How well do first-principles methods describe francisite (BiCu3O2(SeO3)2Cl)?

Volume
- calculated, PBE0: 15.08 Å³/atom
- calculated, BLYP: 16.29 Å³/atom
- calculated, PBE+D3: 14.9 Å³/atom
- calculated, r²SCAN+rVV10: 14.52 Å³/atom
- calculated, GGA-PBE: 15.59 Å³/atom
- calculated, r²SCAN: 14.81 Å³/atom
- calculated, DFT-LDA: 14.04 Å³/atom
- calculated, r²SCAN+D4: 14.59 Å³/atom
- calculated, r²SCAN0: 14.68 Å³/atom
- calculated, B3LYP: 15.62 Å³/atom
- calculated, revPBE+D3: 14.87 Å³/atom
- calculated, GGA-PBEsol: 14.69 Å³/atom
- calculated, HSE: 15.11 Å³/atom
- calculated, RPBE: 16.93 Å³/atom
- measured: 14.73 Å³/atom (diffraction)

Density
- calculated, r²SCAN+rVV10: 5.5 g/cm³
- calculated, r²SCAN+U+rVV10: 5.48 g/cm³
- measured: 5.42 g/cm³ (francisite, calculated from X-ray cell)